DFT results

Compound, Symmetry, System, Functional, Remark, Result, observed
Mo2Al3Nb4, "P-3m1, no. 164", -, MACE-MPA-0 (machine-learned potential), -, incompressibility 195 GPa, -
TiPt2Al5, I4/mmm, +2.4% uniaxial strain along [100], r²SCAN+SOC, -, density of states N(E) averaged over approximately E_F ± 0.2 eV 0.285 states/eV per atom, -
KAu2As, Cmcm, -, HSE06, -, calculated smallest direct gap 1.765 eV, -
CaP2S4, "I4/m, no. 87", -, PBEsol, -, mean atomic volume 22 Å3/atom, -
Ga3ZnNi4La2, "P-4m2, no. 115", -, SCAN, -, density of states N(E) averaged over approximately E_F ± 0.2 eV 0.784 states/eV per atom, -
CdB2O4, "I4/m, no. 87", -, HSE06, -, calculated smallest direct gap 5.231 eV; hole effective mass (harmonic mean over directions) 1.573 mₑ, -
HgSn2C3N6, "C2/m, no. 12", -, r2SCAN, -, average electron effective mass 0.53 mₑ, -
Pt4Zr3Sb4, "I-42m, no. 121", -, LDA, -, average electron effective mass 0.34 mₑ, -
Al2Pt4MnV, "P4mm, no. 99", "[100], [001] shear strain component = +0.75%", HSE06, -, calculated energy band gap 0.0 eV, -
Al2GaScO6, "P-3m1, no. 164", keeping the ScInAl2O6 lattice, PBEsol, without LO-TO splitting, highest optical phonon frequency at Γ 711 cm-1, -
La2AsTe, Cmme, -, PET-MAD-S 1.6 (machine-learned potential), -, wavenumber of the lowest-lying optical phonon at the Brillouin zone centre (negative if imaginary) 49.16 cm-1, -
ZnCa2O3, "P-3m1, no. 164", -, mBEEF, -, average electron effective mass 0.43 mₑ, -
SnNaH, "P21/m, no. 11", -, BEEF-vdW, -, E_form -0.1 eV atom⁻¹, -
Pt6Ti2B, "Fm-3m, no. 225", -, LDA, doubtful: it includes the strain energy of another functional's geometry, E_form -0.6 eV atom⁻¹, -
ZrSrSe3, "Pnma, no. 62", -, HSE03, -, calculated energy band gap 0.7 eV, -
PtTe2, "P-3m1, no. 164", -, HSE06, -, calculated energy band gap 0.0 eV, "PtTe2 (layered 1T, P-3m1): band gap = 0.5 eV (monolayer, scanning tunneling spectroscopy)"
ZnGe3C2, "P3m1, no. 156", -, SG4, doubtful, density of states N(E) averaged over approximately E_F ± 0.2 eV 0.332 states/eV per atom, -
ordered CuI0.75Cl0.25, "P-43m, no. 215", "(001) biaxial strain, ε = -1%", optB88-vdW, -, calculated energy band gap 1.0 eV, -
Cu4GeTe5, "R-3m, no. 166", -, PBEsol, -, VRH shear modulus G 30.46 GPa; VRH Young's modulus 81.11 GPa; elastic constant C11 118.4 GPa; elastic constant C12 56.22 GPa; elastic constant C13 66.04 GPa; elastic constant C33 108.8 GPa, -
PbNb2C, "P63/mmc, no. 194", -, r2SCAN, -, E_form -0.4 eV atom⁻¹, -
C2ZnN2, I-42d, at 4 GPa, r2SCAN, -, calculated smallest direct gap 5.522 eV, -
Nb6InGa, Pm-3, -1.2% uniaxial strain along [111], r2SCAN, -, calculated energy band gap 0.0 eV, -
TiBaP2, "P4/nmm, no. 129", -, PBEsol, -, mean atomic volume 25 Å3/atom, -
Al2In3NSb4, "C2, no. 5", -, PBEsol, -, mean atomic volume 27 Å3/atom, -
NiIr8, "I4/mmm, no. 139", P = 5 GPa, PBEsol, -, mean atomic volume 14 Å3/atom, -
Mg3Pt2Ga4, C2/m, -, r2SCAN, -, unit-cell parameter a 9.738 Å; unit cell dimension b 4.325 Å; unit-cell parameter c 8.201 Å; ρ 8.184 g/cm³; mean nearest-neighbor separation 2.602 Å; lattice angle β of the conventional cell 119.4 °, -
ordered MnP0.25As0.75, "Pm, no. 6", under uniaxial strain of +1.2% in the [001] direction, PBEsol, -, magnetic moment per atom 0.8 μB/atom, -
V4W, I4/m, -, PET-OMat-S (machine-learned potential), -, elastic constant C44 19.39 GPa; Poisson's ratio (Hill) 0.426; aggregate compressional wave velocity V_P 4.968 km s⁻¹; v_t (polycrystal) 1.787 km s⁻¹; Debye temperature from elastic constants 250.8 K, -
wurtzite BP, "P63mc, no. 186", "[1-100], [11-20] shear strain component = +2.25%", mBEEF, -, average electron effective mass 0.32 mₑ, "unstrained BP (zincblende, F-43m): electron mass = 0.67 m_e (300 K)"
Cu2EuBaSe2F2, "P4mm, no. 99", -, mBEEF, -, magnetic moment per atom 0.9 μB/atom, -
BTe, "Fmm2, no. 42", -, r²SCAN+rVV10, -, unit-cell parameter a 3.553 Å; unit cell dimension b 15.57 Å; unit-cell parameter c 6.139 Å; ρ 5.414 g/cm³; mean nearest-neighbor separation 2.006 Å; shortest center-to-vertex distance in the Te coordination polyhedron 2.302 Å, -
Sc2CsRbS4, "P-6m2, no. 187", -, PET-MAD-S 1.6+D3(BJ) (machine-learned potential), -, E_form -2.1 eV atom⁻¹, -